lead-tin yellow type I (Pb₂SnO₄) (No. 135), (100) in-plane biaxial strain of -2.4% by PBE → unit-cell parameter c 6.325 Å, crystallographic density Dx 7.816 g/cm^3, average nearest-neighbor distance 2.136 Å, minimum first-shell coordination distance d_min of Sn 2.088 Å, longest center-to-vertex distance in the Sn coordination polyhedron 2.119 Å, out-of-plane strain normal to (100) 3.219 %; vs lab value: unstrained Pb2SnO4 (PbPb2O4 type, P42/mbc): a = 8.74, c = 6.31 Å
PX-phase PbTiO₃, (110) in-plane biaxial strain of -1% by PBEsol → unit-cell parameter c 3.735 Å, crystallographic density Dx 7.046 g/cm^3, average nearest-neighbor distance 1.913 Å, minimum first-shell coordination distance d_min of Pb 2.242 Å, longest center-to-vertex distance in the Pb coordination polyhedron 2.557 Å, out-of-plane strain normal to (110) 0.715 %; vs lab value: unstrained PbTiO3 (I4/m): a = 12.385, c = 3.82 Å (293 K, synchrotron powder diffraction); unstrained PbTiO3 (tetragonal, P4mm): density 7.94 g/cm³ (calculated from crystal structure)
Cd₂Zn₃O₅ (No. 160), (101̄0) in-plane biaxial strain of +3% by PBE → unit-cell parameter c 43.87 Å, crystallographic density Dx 5.753 g/cm^3, average nearest-neighbor distance 2.050 Å, minimum first-shell coordination distance d_min of O 1.991 Å, longest center-to-vertex distance in the O coordination polyhedron 2.263 Å, out-of-plane strain normal to (101̄0) -3.509 %
Y₂TaNbO₈ (No. 115), (100) in-plane biaxial strain of -1% by PBEsol → unit-cell parameter c 10.86 Å, crystallographic density Dx 5.588 g/cm^3, average nearest-neighbor distance 2.000 Å, minimum first-shell coordination distance d_min of O 1.945 Å, longest center-to-vertex distance in the O coordination polyhedron 2.140 Å, out-of-plane strain normal to (100) 0.662 %
Pb₃Hf₂SnO₉ (No. 99) by PBEsol (remark: doubtful) → unit-cell parameter c 12.43 Å
TaWSe₄ (No. 187), under uniaxial strain of -1% in the [112̄0] direction by PBE+D3(BJ) → unit-cell parameter c 12.71 Å, crystallographic density Dx 9.204 g/cm^3, average nearest-neighbor distance 2.560 Å, minimum first-shell coordination distance d_min of Se 2.544 Å, longest center-to-vertex distance in the Se coordination polyhedron 2.584 Å, mean transverse strain ε_trans 0.182 %; vs lab value: unstrained W0.50Ta0.50Se2 (alloy, CdCl2 type, R-3m): density 8.999 g/cm³ (powder, X-ray density)
InGaTe₂ (No. 140), under uniaxial strain of +2.4% in the [001] direction by PBEsol → unit-cell parameter c 6.839 Å, crystallographic density Dx 6.361 g/cm^3, average nearest-neighbor distance 2.855 Å, minimum first-shell coordination distance d_min of In 3.420 Å
4H-Ge, (101̄0) in-plane biaxial strain of +1.5% by PBEsol → unit-cell parameter c 13.36 Å, crystallographic density Dx 5.132 g/cm^3, average nearest-neighbor distance 2.467 Å, minimum first-shell coordination distance d_min of Ge 2.467 Å, longest center-to-vertex distance in the Ge coordination polyhedron 2.507 Å, out-of-plane strain normal to (101̄0) -0.794 %; vs lab value: unstrained Ge (4-layer polytype, P63/mmc): a = 3.99, c = 13.107 Å (powder X-ray diffraction refinement); unstrained Ge (diamond cubic, Fd-3m): density 5.323 g/cm³ (293 K)
Zn5S4Se (R3m), -0.5% uniaxial strain along [1-100] by PBEsol → unit-cell parameter c 47.04 Å, crystallographic density Dx 4.477 g/cm^3, average nearest-neighbor distance 2.330 Å, minimum first-shell coordination distance d_min of Zn 2.315 Å, longest center-to-vertex distance in the Zn coordination polyhedron 2.437 Å, mean transverse strain ε_trans 0.197 %
NbVO₅ (No. 8), (010) in-plane biaxial strain of +2.4% by PBEsol (remark: doubtful) → unit-cell parameter c 4.106 Å
Mn₃TeO₆ (No. 148), under uniaxial strain of -0.5% in the [112̄0] direction by PBEsol → unit-cell parameter c 10.72 Å, crystallographic density Dx 5.373 g/cm^3, average nearest-neighbor distance 1.994 Å, minimum first-shell coordination distance d_min of O 1.955 Å, longest center-to-vertex distance in the O coordination polyhedron 2.406 Å, mean transverse strain ε_trans 0.189 %; vs lab value: unstrained Mn3TeO6 (Mg3TeO6 type, R-3): density 5.19 g/cm³ (pycnometry); unstrained Mn3TeO6 (trigonal corundum-related, Mg3TeO6 type, R-3): a = 8.868, c = 10.673 Å (300 K, powder diffraction)
MgCdZnO₃ (No. 164), (112̄0) in-plane biaxial strain of -2% by PBEsol → unit-cell parameter c 15.09 Å, crystallographic density Dx 6.630 g/cm^3, average nearest-neighbor distance 2.121 Å, minimum first-shell coordination distance d_min of Zn 2.085 Å, longest center-to-vertex distance in the Zn coordination polyhedron 2.183 Å, out-of-plane strain normal to (112̄0) 1.930 %
In₄GaPAs₄ (No. 107), under uniaxial strain of -3% in the [100] direction by PBE → unit-cell parameter c 28.29 Å, crystallographic density Dx 6.404 g/cm^3, average nearest-neighbor distance 2.737 Å, minimum first-shell coordination distance d_min of P 2.529 Å, longest center-to-vertex distance in the P coordination polyhedron 2.868 Å, mean transverse strain ε_trans 1.114 %
SrMg2CO (P3m1), -1.6% biaxial strain in the (10-10) plane by PBEsol → unit-cell parameter c 6.302 Å, crystallographic density Dx 3.604 g/cm^3, average nearest-neighbor distance 2.296 Å, minimum first-shell coordination distance d_min of Mg 2.207 Å, longest center-to-vertex distance in the Mg coordination polyhedron 2.254 Å, out-of-plane strain normal to (101̄0) 1.001 %
CrFeAl₂Ge₂ (No. 115), (100) in-plane biaxial strain of +3% by PBEsol → unit-cell parameter c 5.919 Å, crystallographic density Dx 5.657 g/cm^3, average nearest-neighbor distance 2.510 Å, minimum first-shell coordination distance d_min of Al 2.555 Å, longest center-to-vertex distance in the Al coordination polyhedron 2.765 Å, out-of-plane strain normal to (100) -2.365 %
AlInGa₆As₈ (No. 121), under uniaxial strain of -0.5% in the [100] direction by LDA → unit-cell parameter c 22.72 Å, crystallographic density Dx 5.298 g/cm^3, average nearest-neighbor distance 2.444 Å, minimum first-shell coordination distance d_min of Al 2.434 Å, longest center-to-vertex distance in the Al coordination polyhedron 2.434 Å, mean transverse strain ε_trans 0.162 %